Simulation summary

Task: estimate the PBEsol result for CuPt-ordered InP0.5As0.5.
Answer: incompressibility 59 GPa

Task: estimate the PBEsol result for CaBe2N2 (space group P-3m1, #164).
Answer: incompressibility 165 GPa

Q: What does r2SCAN give for Y3AlN4 (space group R-3m, #166)?
A: The incompressibility is 182 GPa.

Task: estimate the r2SCAN+rVV10 result for Be3CdO4 (space group I-42m, #121).
Answer: incompressibility 185 GPa

Q: What does SevenNet-l3i5 (machine-learned potential) give for Ni2WSn (space group Fm-3m)?
A: The incompressibility is 205 GPa.

Q: What does rVV10 give for cubic scandium mononitride?
A: The incompressibility is 198 GPa.
Experiment gives it a bulk modulus of 221 GPa (powder, synchrotron XRD in a diamond anvil cell to 53.9 GPa).

Q: What does LDA give for 4H-Ge (space group P63/mmc)?
A: The incompressibility is 73 GPa.
Experimentally, Ge (diamond, Fd-3m) has a bulk modulus of 75 GPa (300 K).

Q: What does SevenNet-0 (machine-learned potential) give for HfNbSi2O8 (space group I-4, #82)?
A: The incompressibility is 224 GPa.

Task: estimate the PET-MAD-S 1.6 (machine-learned potential) result for lead(II) selenide (space group Fm-3m, #225) (on the lattice of PbS).
Answer: incompressibility 73 GPa
Experimentally, unstrained PbSe (Fm-3m) has a bulk modulus of 54.1 GPa.

Task: estimate the SevenNet-0 (machine-learned potential) result for copper aluminum telluride (space group P3m1, #156).
Answer: incompressibility 48 GPa

Q: What does PBE give for ordered Ta0.25Nb0.75Sb (space group Pmm2, #25)?
A: The incompressibility is 128 GPa.

Task: estimate the WC result for Cs5RbCl6 (space group P2/m, #10).
Answer: incompressibility 21 GPa